ordered Zr0.5Ti0.5O2 (P2_1, #4), (0 0 1)-oriented surface, 15.3 Å film; PBEsol; ionization energy: 3.90 eV
In2PSb, (110) film, about 9 Å thick, with N for the outermost P; HISS; ionization energy: 5.25 eV
Ca2BiF (P4/nmm), (001) surface, 8.8 Å film; HSEsol+SOC; ionization energy: 2.90 eV
MgPb4Se5 (C2/m, #12), (1 0 0)-oriented surface, 6.1 Å film; HISS+SOC; ionization energy: 5.13 eV
SnS (I4/m), (100) surface, 11.1 Å film; PBEsol; ionization energy: 5.17 eV; vs observed: SnS (orthorhombic (GeS-type, Pnma)): ionisation energy = 4.87 eV ((100) face, XPS secondary cut-off)
ordered K0.5Na0.5CuTe (P-3m1, #164), (11-20)-oriented surface, 4.4 Å film; LDA; ionization energy: 4.27 eV
ordered In0.5Al0.5As0.5Sb0.5 (Pmn2_1, #31), (1 0 0)-oriented surface, 10.8 Å film; SG4; ionization energy: 4.84 eV
KAgC2 (P4/mmm, #123), (1 1 0)-oriented surface, 14.9 Å film; WC; ionization energy: 5.28 eV
SrTa2O6 (P-31m), (11-20) surface, 10.6 Å film; TM; ionization energy: 7.55 eV
Ca2RuH6 (Fm-3m, #225), (1 1 1)-oriented surface, 8.2 Å film; PBEsol; ionization energy: 4.00 eV
LiAlP2S6 (C2/c, #15), two-dimensional structure, 2 layers; r²SCAN; ionization energy: 6.71 eV
CsSrSbBr6 (P312, #149), (11-20)-oriented surface, 15.2 Å film; PBEsol (remark: doubtful: the cells may differ in a second way, such as a distortion that only some of them made, so their differences needn't come from the stated change); ionization energy: 6.29 eV